gallium selenide (GaSe), free-standing 2D crystal / LAK / electron affinity 3.2 eV
GeSiO4 in I41md, (110) surface, 4.3 Å film / DFT (PBEsol) / surface energy 1.1 J/m²
TiNbRu4Al2 in R-3m, (10-10) surface, 3.7 Å film / DFT (r2SCAN) / work function 4.2 eV
RuNiAl2 in P4/mmm, (110) surface, 6.3 Å film / DFT (PBEsol) / mean distance to the nearest neighbour 2.490 Å / distance between the film's outermost nuclei 4.235 Å / shortest distance between two atoms 2.414 Å
zirconium titanium silicide (ZrTiSi2) in Pmc21, (010) face, 15.4 Å thin film / DFT (LDA) / density of states within about 0.2 eV of the Fermi level 0.625 states/eV per atom
Al3GaTe4, sheet / DFT (LDA) / electron affinity 3.7 eV
lanthanum yttrium niobium oxide (LaYNb2O8) in P2 / SCAN / calculated band gap 3.8 eV
PbSnBi2 intermetallic in P3m1, (11-20) face, 10.1 Å thin film / DFT (PBE) (remark: doubtful) / density of states within about 0.2 eV of the Fermi level 0.460 states/eV per atom
SnPbPBr in P2/m / DFT (LDA) / calculated band gap 0.0 eV
magnesium zinc selenide (MgZnSe2) in R-3m, V_Mg⁰, 28 atoms per supercell, pure elements as reference / MACE-MPA-0 (machine-learned potential) / formation energy 3.0 eV
monoclinic ZrO2, V_Zr⁰, supercell of 24 atoms / DFT (PBE) / mean outward shift of the defect site's first shell of neighbours 0.184 Å / largest shift of a host atom 0.353 Å
BN in P-6m2, free-standing 2D crystal, layer count 3 / PBE0@PBE / calculated band gap 6.4 eV; vs observed: BN (P-6m2): optical gap 5.83 eV (film, 1 layer, UV-vis absorption)
nickel tin antimonide (Ni3Sn2Sb2) in C2/m / vdW-DF-cx (remark: doubtful: it includes the strain energy of another functional's geometry) / formation energy -0.1 eV per atom
W3MoSe6Te2 in P3m1, Sb substituting for Te (site 2 of 2), 1 in 8 / r2SCAN+rVV10 (remark: doubtful: it includes the strain energy of another functional's geometry) / substitution energy 1.2 eV
β-NiAl, (110) face, 12.3 Å thin film / DFT (PBE) / density of states within about 0.2 eV of the Fermi level 0.492 states/eV per atom
sodium copper sulfide (NaCu4S4) in P-3m1 / DFT (PBE) / lattice constant a 3.834 Å / lattice constant c 12.23 Å / density 4.322 g/cm³ / mean distance to the nearest neighbour 2.312 Å / mean distance from S to its 4 nearest neighbours 2.273 Å; vs observed: a = 3.83, c = 12.07 Å